Al3 Ni1 in Cmmm, orthorhombic by DFT (PBE) -> DOS near EF (about ±0.4 eV) 0.429 states/eV per atom
C5 Ge1 Si4 Sn2 in P3m1, trigonal, H(i) (q = 0) defect, 36-site supercell by DFT-LDA -> DOS near EF (about ±0.4 eV) 0.084 states/eV per atom
CsCl-type CoFe by r2SCAN meta-GGA -> DOS near EF (about ±0.4 eV) 0.380 states/eV per atom, spin polarisation near the Fermi level -28.44 %, maximum atom-resolved spin moment 3.035 Bohr magnetons; vs measured: ordered moment 2.9 μB (for Fe)
Ge1 Si7 in R3, rhombohedral by rSCAN -> DOS near EF (about ±0.4 eV) 0.093 states/eV per atom
Co3B in Pnma by optB86b-vdW -> DOS near EF (about ±0.4 eV) 1.088 states/eV per atom, spin polarisation near the Fermi level -53.07 %, maximum atom-resolved spin moment 1.146 Bohr magnetons; vs measured: ordered moment 1.116 μB (for Co, saturation magnetization)
C1 Ge1 Si2 in P3m1, trigonal, N(C) defect (site 1 of 2), 1/8 substitution by GFN1-xTB (tight binding) -> DOS near EF (about ±0.4 eV) 0.147 states/eV per atom
Mn1 Na1 P1 in P4/nmm, tetragonal by r2SCAN meta-GGA -> DOS near EF (about ±0.4 eV) 0.539 states/eV per atom, spin polarisation near the Fermi level -20.33 %, maximum atom-resolved spin moment 1.931 Bohr magnetons; vs measured: ordered moment 3.63 μB (for Mn, at 15 K, by neutron diffraction)
TaAlB4 in Pmmm by SCAN -> DOS near EF (about ±0.4 eV) 0.177 states/eV per atom
Hg3 Li1 in P63/mmc, hexagonal, Zn(Li) defect, 1/6 substitution by DFT (PBEsol) -> DOS near EF (about ±0.4 eV) 0.261 states/eV per atom
C1 Hf1 N2 Zr2 in P3m1, trigonal, V(Zr) (q = 0) defect (next to 6 N), 24-site supercell by rev-vdW-DF2 -> DOS near EF (about ±0.4 eV) 0.183 states/eV per atom
Al in I4/mmm, tetragonal, Ag(Al) defect, 1/36 substitution by DFT-LDA -> DOS near EF (about ±0.4 eV) 0.398 states/eV per atom
Ni3 Pd1 Pt4 Si8 in Pm, monoclinic by AM05 -> DOS near EF (about ±0.4 eV) 0.290 states/eV per atom